Computed values

## NiFeIrO$_{6}$ [P$\bar{3}$1c]
HSE06 results
sizes of the largest moments within atomic spheres (Fe): 3.91 μB
sizes of the largest moments within atomic spheres (Ni): 1.64 μB
sizes of the largest moments within atomic spheres (Ir): 0.83 μB
sizes of the largest moments within atomic spheres (O): 0.19 μB

## Ni3TeO6 [P21/c]
HSE06 results
sizes of the largest moments within atomic spheres (Ni): 1.70 μB
sizes of the largest moments within atomic spheres (O): 0.10 μB
experimental value: Ni3TeO6 (R3): ordered moment = 1.93 μB (for Ni, taken as equal on the three Ni sites, at 1.5 K, by neutron diffraction, on a powder)

## KMgTiBr$_{6}$ [Cc]
HSE06 results
sizes of the largest moments within atomic spheres (Ti): 0.87 μB

## RbMnPuCl6 [No. 163]
HSE06 results
sizes of the largest moments within atomic spheres (Pu): 4.71 μB
sizes of the largest moments within atomic spheres (Mn): 4.51 μB

## CeMoO$_{4}$Cl [P2$_{1}$/c]
HSE06 results
sizes of the largest moments within atomic spheres (Ce): 0.95 μB

## CsMnCrF$_{6}$ [P312]
HSE06 results
sizes of the largest moments within atomic spheres (Mn): 4.29 μB
sizes of the largest moments within atomic spheres (Cr): 2.45 μB

## CuNi$_{2}$(PO$_{4}$)$_{2}$ [P2$_{1}$/c]
HSE06 results
sizes of the largest moments within atomic spheres (Ni): 1.72 μB
sizes of the largest moments within atomic spheres (Cu): 0.77 μB

## CuPdO2 [Pmmm]
HSE06 results
sizes of the largest moments within atomic spheres (Cu): 0.68 μB

## Ag$_{4}$CoF$_{7}$ [P$\bar{1}$]
HSE06 results
sizes of the largest moments within atomic spheres (Co): 3.16 μB
sizes of the largest moments within atomic spheres (F): 0.14 μB

## CsTlMnCl$_{4}$ [P2$_{1}$/m]
HSE06 results
sizes of the largest moments within atomic spheres (Mn): 4.29 μB

## BaCu$_{2}$GaS$_{4}$ [I$\bar{4}$2m]
HSE06 results
sizes of the largest moments within atomic spheres (Cu): 0.22 μB

## Na$_{2}$LiCrF$_{6}$ [P2$_{1}$/c]
HSE06 results
sizes of the largest moments within atomic spheres (Cr): 2.42 μB

## Rb$_{3}$CuCd$_{2}$F$_{9}$ [C2/m]
HSE06 results
sizes of the largest moments within atomic spheres (Cu): 0.83 μB

## CdNi$_{2}$TeO$_{6}$ [R3]
HSE06 results
sizes of the largest moments within atomic spheres (Ni): 1.71 μB

## FrCoO$_{2}$ [Cmcm]
HSE06 results
sizes of the largest moments within atomic spheres (Co): 1.71 μB

## Fr$_{4}$NaHg$_{3}$F$_{12}$ [Im$\bar{3}$m]
HSE06 results
sizes of the largest moments within atomic spheres (Hg): 0.11 μB

## Ba$_{4}$LaZr$_{3}$O$_{12}$ [Im$\bar{3}$m]
HSE06 results
sizes of the largest moments within atomic spheres (O): 0.13 μB

## Ba$_{3}$Ce$_{2}$UN$_{6}$ [C2/m]
HSE06 results
sizes of the largest moments within atomic spheres (U): 0.90 μB

## K3LiCr2Cl9 [P-3m1]
HSE06 results
sizes of the largest moments within atomic spheres (Cr): 3.12 μB

## Co$_{3}$TeO$_{8}$ [P6$_{3}$mc]
HSE06 results
sizes of the largest moments within atomic spheres (O): 0.48 μB
sizes of the largest moments within atomic spheres (Co): 0.14 μB

## iron vanadate [Pnc2]
HSE06 results
sizes of the largest moments within atomic spheres (Fe): 4.02 μB
experimental value: FeVO4 (P-1): ordered moment = 4.51 μB (for Fe, the largest of three sites, along the ellipse's major axis, at 2 K, by neutron diffraction)

## MnV$_{2}$Br$_{6}$ [C2/m]
HSE06 results
sizes of the largest moments within atomic spheres (Mn): 4.54 μB
sizes of the largest moments within atomic spheres (V): 2.58 μB

## K$_{3}$NaFeCl$_{6}$ [C2/m]
HSE06 results
sizes of the largest moments within atomic spheres (Fe): 3.63 μB

## AgZn$_{2}$F$_{6}$ [P4$_{2}$/mnm]
HSE06 results
sizes of the largest moments within atomic spheres (Ag): 0.64 μB

## KAgPO4 [No. 33]
HSE06 results
sizes of the largest moments within atomic spheres (Ag): 0.43 μB

## CoC$_{4}$O$_{4}$·6H$_{2}$O [P2$_{1}$/c]
HSE06 results
sizes of the largest moments within atomic spheres (Co): 2.65 μB

## LaCe$_{2}$MoN$_{5}$ [I4/mcm]
HSE06 results
sizes of the largest moments within atomic spheres (Ce): 0.84 μB

## Ag2CoScF7 [Imma]
HSE06 results
sizes of the largest moments within atomic spheres (Co): 2.64 μB

## SrFeF$_{5}$ [P2$_{1}$/c]
HSE06 results
sizes of the largest moments within atomic spheres (Fe): 4.09 μB
sizes of the largest moments within atomic spheres (F): 0.12 μB

## MgCoSn$_{2}$V$_{3}$(PO$_{4}$)$_{6}$ [P1]
HSE06 results
sizes of the largest moments within atomic spheres (Co): 2.58 μB
sizes of the largest moments within atomic spheres (V): 1.52 μB

## Rb$_{3}$MnCl$_{6}$ [P2$_{1}$/c]
HSE06 results
sizes of the largest moments within atomic spheres (Mn): 3.75 μB

## Rb$_{2}$Ni$_{3}$RhF$_{12}$ [R$\bar{3}$m]
HSE06 results
sizes of the largest moments within atomic spheres (Ni): 1.58 μB